Calculated properties

| Crystal | Symmetry | System | Theory | Volume [Å³/atom] | expt. |
|---|---|---|---|---|---|
| Cu2La2Tl | P4/mbm | - | PBE | 24.9 | - |
| AsGaO4 | Imma | without spin polarization | r²SCAN+U | 10.4 | AsGaO4 (P3121): volume 13.63 Å³/atom (293 K, diffraction) |
| FeO6SbSc | P312 | - | PBE | 11.2 | - |
| Ba3Ti3O8 | P-3m1 | - | r2SCAN | 15.5 | - |
| FeLiNi3O5 | Cm | - | r²SCAN+U | 9.1 | - |
| AcPaO4 | C2/m | - | r2SCAN | 14.9 | - |
| Li2PtBr5 | P-1 | - | r²SCAN+rVV10 | 24.5 | - |
| GeO6Se2 | P21/c | - | PBE | 14.0 | - |
| Ge3La2Zn | P6/mmm | - | r2SCAN | 23.2 | - |
| Br4LiLu | P2/c | - | r²SCAN+rVV10 | 27.8 | - |
| Cr2KO6Sb | Cmcm | - | r2SCAN | 15.1 | - |
| B6Be | Fm-3m | - | PBE | 7.5 | - |